According to DFT (PBE), hexagonal PrPdSn [P-62m] has a cell volume per atom of 23.8 A^3/atom. When PrPdSn (Pnma) is measured, the volume is 23.26 Å³/atom (diffraction).
According to r²SCAN+rVV10, orthorhombic TcCl4 [Pbca] has a net spin moment of 0.00 μB per atom.
According to r²SCAN+D4, SiH4 [I-42m] has a net spin moment of 0.00 μB per atom.
According to a Pourbaix diagram (r²SCAN, with tabulated energies of ions and oxides), Y3Co4Si11 [P4mm] (pH: 7) has an energy above the Pourbaix hull at pH = 7 and E = 1.23 V of 7.22 eV per atom, a fraction of non-O, non-H atoms dissolved or released as gas at pH 7 and 1.23 V of 78 % and a PBR based on oxygen-containing solid products (pH 7, 1.23 V) of 0.4.
According to hybrid DFT (HSE06), orthorhombic Ba4NI4F [Pnnm] has a calculated smallest direct band-gap energy E_g,dir of 2.27 eV.
According to DFT (r2SCAN), trigonal Re3MnC [P3m1] has a maximum on-site magnetic moment of 3.55 μ_B, a saturation magnetisation μ_0M_s of 0.00 T, an absolute value of the spin polarization at E_F of 0.0 % and an energy by which FM order is favored over the best competing order of -65.2 meV per magnetic atom.
According to DFT (r2SCAN), TlLu2AsSe2 [P-3m1] has an ε_elec from r2SCAN of 9.38.
According to DFT (r2SCAN), SrBe5N4 [I-4] has a density of 3.88 g/cm³ and a cohesive energy per atom of 5.06 eV per atom.
At the r²SCAN+U+rVV10 level, monoclinic Sr3Mn2O5(OH)2 [C2] shows a cell volume per atom of 11.7 A^3/atom.
According to DFT (r2SCAN), monoclinic Ca2ScVO6 [P2_1/c] has a density of 3.97 g/cm³, an E_compound − E_competing phases of 59 meV/atom and a cohesive energy per atom of 6.23 eV per atom.
At the DFT (r2SCAN) level, rhombohedral Ca2Mn3Sb2O12 [R3] (remark: the magnetic order is undecided) shows a net spin moment of 0.05 μB per atom.
According to DFT (r2SCAN), Mn3NiSi [Cm] has a maximum on-site magnetic moment of 3.47 μ_B, a saturation magnetisation μ_0M_s of 0.62 T, an absolute value of the spin polarization at E_F of 48 % and an energy by which FM order is favored over the best competing order of -130 meV per magnetic atom.
At the DFT (r2SCAN) level, tetragonal KAgF4 [I4/mcm] shows a density of 3.75 g/cm³, an E_compound − E_competing phases of -82 meV/atom and a cohesive energy per atom of 3.13 eV per atom. Experiment gives it a density of 3.81 g/cm³ (KBrF4 type, powder, X-ray density).
According to DFT (r2SCAN), orthorhombic Th2NbN3 [Immm] has a cell volume per atom of 15.6 A^3/atom.
At the r²SCAN+rVV10 level, Cs2P3 [Fmmm] shows a net spin moment of 0.00 μB per atom.
According to DFT (PBE), L12 Fe3Ga has a magnetoelastic coupling |b| in PBE of 17.20 MJ/m³.
According to DFT (r2SCAN), CsRbCrO4 [C2/m] (remark: the crystal is unstable) has a reaction energy for O2 evolution of 4.56 eV per molecule.
At the hybrid DFT (HSE06) level, Sr5Ta4O15 [P-3c1] shows a ΔH_f of -3.14 eV per atom.
At the DFT (r2SCAN) level, CsCrCl3 [I4/mmm] shows a ΔH_f of -1.49 eV per atom.
At the DFT (r2SCAN) level, orthorhombic AcCdInO4 [Pnma] shows a ΔH_f of -2.28 eV per atom.
At the r²SCAN+rVV10 level, InSnTe [P-3m1] shows a net spin moment of 0.00 μB per atom.
According to r²SCAN+rVV10, orthorhombic Fe3Se4Br [Pmn2_1] has a net spin moment of 1.12 μB per atom.
According to r²SCAN+rVV10, AlCr2SeCl5 [Cm] has a maximum on-site magnetic moment of 3.40 μ_B, a saturation magnetisation μ_0M_s of 0.44 T and an energy by which FM order is favored over the best competing order of 2 meV per magnetic atom.
According to DFT (PBEsol), orthorhombic ZrVCo [Pnma] has a cell volume per atom of 15.1 A^3/atom.
According to rev-vdW-DF2, NaSnF3 [R3c] has a calculated bandgap energy of 3.92 eV.
According to DFT (PBE), orthorhombic Cs4BaEuTe4 [I222] has a cell volume per atom of 56.8 A^3/atom.
At the PBEsol+DMFT at 600 K with a fixed double counting, paramagnetic level, tetragonal KCaCo2N2 [P-4m2] (double counting: fixed, kelvin: 600) shows a gap in the paramagnetic DMFT spectral function of 0.0 eV, a largest PM-state long-lived site magnetic moment along one axis calculated with DMFT of 1.6 μ_B and a maximum instantaneous local moment along a single axis (DMFT) of 1.87 μ_B.
According to DFT (PBE), orthorhombic K2SO4 [Cmc2_1] has a cell volume per atom of 17.9 A^3/atom. When K2SO4 (Pnma) is measured, the volume is 15.50 Å³/atom (diffraction).
At the DFT (PBE) level, hexagonal Mn2NbN2H [P6_3/mmc] shows a net spin moment of 0.00 μB per atom.
According to r²SCAN+U, Ra3FeIrO7 [I4mm] has a maximum on-site magnetic moment of 3.81 μ_B, a saturation magnetisation μ_0M_s of 0.00 T, an absolute value of the spin polarization at E_F of 0.0 % and an energy by which FM order is favored over the best competing order of -59.4 meV per magnetic atom.
At the DFT (r2SCAN) level, Cs2Sc2Sn3O10 [C2/m] shows a ΔH_f of -2.43 eV per atom.
At the DFT (PBE) level, hexagonal Ti3B2S2 [P-6m2] shows a net spin moment of 0.00 μB per atom.